Computed values

## Zr6Al2CO (space group C2/m)
PBE results
calculated band gap: 0.00 eV

## Bi4O3S3 (space group C2)
MACE-MPA-0+D3(BJ) (machine-learned potential) results
volume: 20.1 Å³/atom

## tetragonal copper monoxide (space group P4₂/mmc), -1.5% biaxial strain in the (001) plane
PBE results
density of states within about 0.2 eV of the Fermi level: 0.577 states/eV per atom
mean Fermi velocity: 2.851 10⁵ m/s
energy relative to the unstrained cell: 4.393 meV/atom

## trigonal Al₂Pd₃Ti (space group P3̄m1)
PET-OMat-S (machine-learned potential) results
remark: without LO-TO splitting
highest zone-center phonon frequency: 258 cm-1

## tetragonal ordered Hf₀.₅Zr₀.₅O₂ (space group P4̄m2), +1.5% biaxial strain in the (100) plane
WC results
volume: 11.2 Å³/atom

## WGeO4 (space group Pnna), +1% biaxial strain in the (010) plane, other dimensions held
HSE06@PBE results
calculated smallest direct gap: 2.528 eV

## orthorhombic BaCl₂F₂Sr (space group Imma)
PET-MAD-S 1.6 (machine-learned potential) results
volume: 21.8 Å³/atom

## eta2-AlCu, +1.2% biaxial strain in the (100) plane
PBE results
lattice constant a: 12.10 Å
lattice constant b: 4.151 Å
lattice constant c: 7.010 Å
density: 5.234 g/cm³
mean distance to the nearest neighbour: 2.484 Å
shortest distance from Al to its first shell of neighbours: 2.402 Å
observed: unstrained AlCu (η, C2/m): density = 5.31 g/cm³

## hexagonal GaSeTeTl (space group P6̄m2)
PBE+D3(BJ) results
lowest optical phonon at the zone centre (negative if imaginary): 15.81 cm⁻¹

## hexagonal ordered In₀.₅Ga₀.₅S (space group P6̄m2), -0.75% uniaxial strain along [1-100]
PBE+D3(BJ) results
mean electron effective mass: 0.17 m_e

## cubic ordered GaAs₀.₇₅P₀.₂₅ (space group P4̄3m), on the lattice of Al4As3P
PBE results
calculated band gap: 0.52 eV
observed: GaAs0.75P0.25 (alloy, F-43m): band gap = 1.72 eV (film, photoluminescence)

## GaHO2, sheet
HSEsol results
calculated smallest direct gap: 4.269 eV

## rhombohedral CGe₄HfSi₄ (space group R3m)
r2SCAN results
volume: 19.5 Å³/atom

## cubic trivanadium silicide, at 12 GPa
PET-OMat-S (machine-learned potential) results
volume: 12.2 Å³/atom
observed: V3Si (Pm-3n) at ambient pressure: volume = 13.30 Å³/atom (diffraction)

## monoclinic HfS₈Ti₂V (space group P2/m)
SevenNet-0 (machine-learned potential) results
volume: 19.5 Å³/atom

## RbPb2O6I (space group Fm-3m)
PBEsol results
mean electron effective mass: 0.37 m_e